DFT results

[MEAM (force field)] (110)-oriented face-centered cubic Li surface, slab thickness = 7.6 Å: surface energy per unit area = 0.43 J/m2
[DFT-PBE] MgZn2O3 (Imm2), (010) surface, 9.8 Å film: calculated direct band gap = 1.756 eV [experiment: MgZn2O3 (alloy, P63mc): band gap = 3.99 eV (film, optical transmission)]